DFT results

| Formula | Symmetry | Case | Method | Atomic volume [Å³ per atom] | experiment |
|---|---|---|---|---|---|
| 3R-MoSe2 | - | - | DFT-LDA | 19.7 | - |
| SnSiO4 | F-43m | - | DFT (PBEsol) | 22.5 | - |
| Ge4SSeTe2 | Pm, monoclinic | (001) in-plane biaxial strain of -0.8% | r2SCAN+rVV10 | 25.1 | - |
| NbSe2 | P6_3/mmc, hexagonal | - | PBE+D3(BJ) | 20.6 | volume = 21.44 Å³/atom (diffraction) |
| alpha-Ti | P63/mmc | +0.5% uniaxial strain along [1-100] | DFT (PBE) | 17.4 | unstrained Ti (P63/mmc): volume = 17.64 Å³/atom (diffraction) |
| YLaO3 | P3m1, trigonal | uniaxial strain ∥ [1-100]: -1.2% | SevenNet-0 (machine-learned potential) | 15.3 | - |
| Ba2FeAs2O8 | C2/m | - | PBE+U | 18.2 | - |
| Mo2SeTe3 | P-6m2, hexagonal | (0001) in-plane biaxial strain of -3% | rev-vdW-DF2 | 23.0 | - |
| BaSi2 | R-3m | - | DFT (PBEsol) | 25.5 | BaSi2 (P-3m1): volume = 25.20 Å³/atom (diffraction) |
| gamma-Si3N4 | Fd-3m | at 8 GPa | PBE+D4 | 8.1 | Si3N4 (P63/m) at ambient pressure: volume = 10.40 Å³/atom (295 K, diffraction) |
| SiGe | P3m1, trigonal | - | MACE-MPA-0 (machine-learned potential) | 21.8 | - |
| InAgPCl | P-6m2, hexagonal | external pressure of 6 GPa | SevenNet-l3i5 (machine-learned potential) | 23.7 | - |